Computed values

Task: estimate the r2SCAN+rVV10 result for Pb3Gd (space group Pm-3m, #221).
Answer: average volume per atom 28.2 A^3/atom
Experimentally, Pb3Gd (Pm-3m) has a volume of 28.13 Å³/atom (diffraction).

Task: estimate the DFT-r2SCAN result for ZnRh3B (space group Pm-3m, #221).
Answer: E_f -0.22 eV per atom

Q: What does Boltzmann equation in the hybrid HSE06 give for Cu3TaTe4 (space group P-43m)?
A: The coherence (tunnelling) conductivity normalised to total κ_L at 300 K (HSE06 + BTE) is 1.11 %, the highest-to-lowest directional ratio of lattice thermal conductivity κ_l at 300 K obtained by solving the BTE with HSE06 is 1.00, the LTC in the most thermally resistive direction at 300 K from the phonon Boltzmann equation at the HSE06 level is 4.01 W/m-K, the average phonon broadening relative to mode frequency at 300 K from the BTE with the HSE06 hybrid functional is 1.42 % and the Tr(κ_ph)/3 at 300 K at the HSE06 level is 4.01 W/m-K.

Task: estimate the r2SCAN+rVV10 with independent particles and HSE06's gap, where absorption reaches 1 per μm result for GeSiS4 (space group I-4) (remark: by direct transitions alone, 0.44 eV above the indirect gap).
Answer: photon energy at α = 1 × 10⁴ cm⁻¹ 3.92 eV